{"formula": "Ag₂In₂GeSe₆", "sg": "Cc", "observed": "band gap 1.62 eV (100 K, optical absorption edge)", "xc": "HSE06", "calculated width of the largest electronic gap close to E_F [eV]": 1.497, "calculated ε(lowest unoccupied) − ε(highest occupied) [eV]": 1.497}
{"formula": "Cd₇S₃SeTe₃", "sg": "R3m", "xc": "r2SCAN+D3(BJ)", "calculated width of the largest electronic gap close to E_F [eV]": 0.336, "calculated ε(lowest unoccupied) − ε(highest occupied) [eV]": 0.336}
{"formula": "stannite Cu2HgGeS4", "sg": "I-42m", "case": "Pd substituting for Hg, 1 in 4", "observed": "undoped Cu2HgGeS4 (high-temperature orthorhombic, Pmn21): band gap 1.6 eV", "xc": "HSE06", "calculated width of the largest electronic gap close to E_F [eV]": 0.367, "calculated ε(lowest unoccupied) − ε(highest occupied) [eV]": 0.000}
{"formula": "ordered Ga₀.₄Al₀.₆P", "sg": "Cm", "xc": "HLE16", "calculated width of the largest electronic gap close to E_F [eV]": 2.650, "calculated ε(lowest unoccupied) − ε(highest occupied) [eV]": 2.650}
{"formula": "MgAg₂GeTe₄", "sg": "I4̄2m", "xc": "GGA-PBEsol", "calculated width of the largest electronic gap close to E_F [eV]": 0.379, "calculated ε(lowest unoccupied) − ε(highest occupied) [eV]": 0.000}
{"formula": "rhombohedral bismuth(III) selenide", "sg": "R3̄m", "case": "Lu-on-Bi substitution, 1/14 substitution", "observed": "undoped Bi2Se3 (R-3m): band gap 0.3 eV (298 K)", "xc": "HSE06+D3(BJ)", "calculated width of the largest electronic gap close to E_F [eV]": 1.057, "calculated ε(lowest unoccupied) − ε(highest occupied) [eV]": 1.057}
{"formula": "Zn4S3Te", "sg": "Amm2", "case": "neutral Zn interstitial, 32-atom cell", "xc": "PBE0-1/3", "calculated width of the largest electronic gap close to E_F [eV]": 2.455, "calculated ε(lowest unoccupied) − ε(highest occupied) [eV]": 2.455}
{"formula": "silicon dioxide (SiO₂)", "sg": "P6₃22", "case": "H-on-O substitution (site 1 of 2), 1/24 substitution", "observed": "undoped SiO2 (amorphous, fused silica): band gap 9.0 eV (298 K)", "xc": "evGW0@r2SCAN", "remark": "doubtful", "calculated width of the largest electronic gap close to E_F [eV]": 4.692}